With r2SCAN+rVV10, we obtain for the calcium tin oxide (01-12) surface in R-3 a γ<sub>surf</sub> of 1.3 J m-2.

With r2SCAN+U, we obtain for the bismuth magnesium manganese oxide Bi<sub>2</sub>MgMnO<sub>6</sub> in P2<sub>1</sub>/c a density of 8.35 g/cm3 and an E<sub>compound</sub> − E<sub>competing</sub> phases of 14 meV/atom.

Calculations on the magnesium manganese fluoride Mg<sub>2</sub>MnF<sub>6</sub> in P4<sub>2</sub>/mnm with r2SCAN+U yield a formation enthalpy of -3.5 eV per atom.

With r2SCAN meta-GGA, we obtain for NaCl-type lanthanum monoselenide a r2SCAN electron-phonon resistivity at 300 K in the lowest-resistivity direction of 22.11 μΩ cm.

With r2SCAN meta-GGA, we obtain for the (116) surface of Ag2MgGeTe4 in I-4 (remark: perhaps lowered by a distortion) a γ<sub>surf</sub> of 0.3 J m-2.

Calculations on the tantalum aluminum carbide Ta<sub>3</sub>AlC in Cmcm with r2SCAN meta-GGA yield a formation enthalpy of -0.5 eV per atom.

With r2SCAN meta-GGA, we obtain for ordered CdSn<sub>0.5</sub>Si<sub>0.5</sub>N<sub>2</sub> in Pmn2<sub>1</sub> a density of 6.53 g/cm3, an E<sub>compound</sub> − E<sub>competing</sub> phases of 118 meV/atom and an E<sub>coh</sub> of 3.91 eV per atom.

Calculations on the (30-1) face of barium tin nitride Ba<sub>3</sub>Sn<sub>2</sub>N<sub>2</sub> in P2<sub>1</sub>/m with r2SCAN meta-GGA yield a WF of 2.7 eV.

Calculations on the magnesium beryllium sulfide MgBeS<sub>2</sub> in I-42d with r2SCAN meta-GGA yield a volume of 18 Å³ per atom.

Calculations on IrSbSe<sub>4</sub> in C2/m with r2SCAN+rVV10 yield a volume of 24 Å³ per atom.

With r2SCAN meta-GGA, we obtain for the Ta-Ga compound TaGa<sub>2</sub> in I4<sub>1</sub>/amd a total magnetic moment per atom of 0.0 μ_B/atom.

Calculations on Sr<sub>3</sub>Si<sub>2</sub>As<sub>4</sub> in C2/c with HSE06 with spin-orbit coupling where it matters, at 300 K yield an electron density-of-states effective mass (HSE06) of 0.61 m_e.

Calculations on the copper manganese vanadium oxide CuMnVO<sub>4</sub> in Cmcm with HSE06 hybrid DFT yield a volume of 12 Å³ per atom. Experiment gives it a volume of 11.67 Å³/atom (293 K, diffraction).

Calculations on the lithium lanthanum gallium oxide LiLa<sub>4</sub>GaO<sub>8</sub> in Cmmm with HSE06 hybrid DFT yield a calculated direct band gap of 3.56 eV, a density of 6.87 g/cm3 and an E<sub>compound</sub> − E<sub>competing</sub> phases of 60 meV/atom.

With r2SCAN+rVV10, we obtain for CrAsS<sub>3</sub> in C2/m a calculated band gap of 0.5 eV.

With r2SCAN meta-GGA, we obtain for the sodium zinc sulfide Na<sub>4</sub>Zn<sub>3</sub>S<sub>5</sub> in C2 a total magnetic moment per atom of 0.0 μ_B/atom.

Calculations on the ruthenium silicide RuSi<sub>2</sub> in Cmce with r2SCAN, on the structure from r2SCAN yield a r2SCAN electronic dielectric constant ε<sub>∞</sub> of 17.88.

Calculations on NaSi in C2/c with r2SCAN+rVV10 yield a formation enthalpy of -0.1 eV per atom.

Calculations on the (110) face of niobium phosphide Nb<sub>3</sub>P in P4<sub>2</sub>/n with r2SCAN meta-GGA yield a WF of 3.4 eV.

With r2SCAN meta-GGA, we obtain for KHf3Te6 in C2/m a total magnetic moment per atom of 0.0 μ_B/atom.

Calculations on the barium vanadium oxide BaV<sub>4</sub>O<sub>9</sub> in P2/c with r2SCAN+U, with HSE06's ε∞ yield a highest Γ-point phonon frequency including LO–TO splitting of 1014 cm⁻¹ and a refractive index for light polarised along the slowest principal axis of 2.26.

Calculations on Si<sub>2</sub>BP in I-42d with HSE06 hybrid DFT yield a formation enthalpy of -0.2 eV per atom.

With r2SCAN meta-GGA, we obtain for the lead titanium oxide PbTi<sub>2</sub>O<sub>6</sub> in C2/m a calculated band gap of 1.4 eV.

With PBEsol, with HSE06's band energies, we obtain for the strontium gold oxide SrAuO<sub>2</sub> in C2/m a percentage of n-type resistivity due to acoustic-phonon scattering, rounded to the nearest 5% of 0.00 %, an electron momentum relaxation time of 11 fs, a best-axis electron mobility from a full-matrix-element calculation of 54 cm2/V·s, an absolute value of the Seebeck coefficient S at n = 10¹⁸ cm⁻³ (n-type, same model) of 460 uV/K, a HSE06 electron DOS effective mass of 1.11 m_e and an electron weighted mobility μ<sub>w</sub> (mobility × DOS mass^(3/2)) of 40 cm2/V·s.